Crystal & Symmetry & Functional & Result & expt. \\
\hline
Mg4AuZn3 & R-3m & r²SCAN & ωp 8.09 eV; Fermi-surface rms average of vF 12.4 ×10⁵ m/s; ρλ 9.65 ×10⁻¹⁶ Ω m²; min. plasma freq. 7.81 eV; ħω_p (max) 8.22 eV; resistivity scaling figure of merit ρλ for the best axis 9.30 ×10⁻¹⁶ Ω m² & - \\
Ca2Ir4Ge3As & No. 115 & r²SCAN & R(450 nm) 46 %; R(550 nm) 56 %; R(633 nm) 59 %; R(650 nm) 59 % & - \\
Co2MnSe4 & C2/m & r²SCAN & E_f -0.47 eV/atom & - \\
AgPO3 & No. 14 & r²SCAN & G 16.2 GPa; modulus of elasticity in tension 43.8 GPa; negative ratio of transverse to axial strain 0.35; mass per unit volume 4.72 g/cm^3; bulk modulus under hydrostatic loading 47.5 GPa; universal anisotropy index A^U 0.59 & - \\
Rb3Au3Bi2 & No. 166 & r²SCAN+rVV10 & valence-band separation Ev1 − Ev2 0.14 eV & - \\
HfNiZn2 & No. 63 & r²SCAN & free-carrier plasma energy without interband screening 4.57 eV; minimum unscreened plasma energy over polarizations 2.03 eV; position of the lowest plasmon resonance 14.62 eV; plasmonic figure of merit −ε′/ε″ at 633 nm 0.34; absorptance averaged over the solar spectrum in the opaque limit 39 %; light transmittance τv of a 10 nm layer 34 % & - \\
Tl3NdSm2S6 & No. 12 & r²SCAN+rVV10 & nearest-neighbour Sm–S distance 2.81 angstrom; nearest-neighbour Nd–S distance 2.84 angstrom; nearest-neighbour Tl–S distance 3.21 angstrom & - \\
ScMoB4 & No. 71 & r²SCAN & atomic volume 9.1 Å^3/atom & - \\
Mg3Sn5 & No. 123 & r²SCAN & nearest-neighbour Mg–Sn distance 3.15 angstrom & - \\
RbCrTeO6 & No. 149 & r²SCAN & nearest-neighbour Cr–O distance 1.86 angstrom; nearest-neighbour Te–O distance 1.93 angstrom; nearest-neighbour Rb–O distance 2.91 angstrom & - \\
Cu3HfS4 & No. 38 & r²SCAN & L* 64; a* coordinate in CIELAB color space -4; CIE 1976 b* coordinate -4; CIELAB chroma C* 6 & - \\
YRhBC & No. 129 & r²SCAN & volume-specific absorption cross-section σ_abs/V of a small sphere in H₂O (400–700 nm) 21 μm²/μm³; volume-specific absorption cross-section σ_abs/V of a small sphere in H₂O (700–1350 nm) 6.9 μm²/μm³ & - \\
Eu3Sb5O12 & No. 217 & r²SCAN & atomic volume 16.2 Å^3/atom & volume = 16.80 Å³/atom (diffraction) \\
Pd7Bi2 & No. 136 & r²SCAN & L* 82; a* coordinate in CIELAB color space 1; CIE 1976 b* coordinate 3; CIELAB chroma C* 3 & - \\
Ca2Pt4ZnSi3 & No. 115 & r²SCAN & L* 80; a* coordinate in CIELAB color space 1; CIE 1976 b* coordinate 8; CIELAB chroma C* 8 & - \\
Li2CrVS4 & No. 12 & HSE06 & calculated direct band gap 1.67 eV & - \\
Zr4AuGaN2 & P-6m2 & r²SCAN & resistivity–mean free path product along the worst axis 41.3 ×10⁻¹⁶ Ω m² & - \\
LaSbO3 & R3m & r²SCAN & electron effective mass 0.80 m0 & - \\
LaMgAgAl & No. 216 & r²SCAN & ωp 4.71 eV; Fermi-surface rms average of vF 7.13 ×10⁵ m/s; ρλ 15.9 ×10⁻¹⁶ Ω m² & - \\
Rb2K6Hg3O & No. 12 & r²SCAN & nearest-neighbour K–O distance 2.59 angstrom; nearest-neighbour K–Hg distance 3.56 angstrom; nearest-neighbour Rb–Hg distance 3.66 angstrom & - \\
Sr2Au2Bi3 & No. 12 & r²SCAN+rVV10 & G 22.0 GPa; modulus of elasticity in tension 58.3 GPa; negative ratio of transverse to axial strain 0.32; mass per unit volume 9.90 g/cm^3; bulk modulus under hydrostatic loading 54.5 GPa; universal anisotropy index A^U 0.36 & - \\
KPb2LaBr8 & P2/m & HSE06 & calculated energy gap 3.89 eV & - \\
PdSn4 & No. 125 & r²SCAN & imaginary dielectric function ε2 (interband only) at 3 eV 14; imaginary dielectric function ε2 (interband only) at 5 eV 5.1 & - \\
MoCu4 & No. 139 & r²SCAN & real part of the dielectric constant at a wavelength of 633 nm -12; imaginary permittivity ε″ at 633 nm 23 & - \\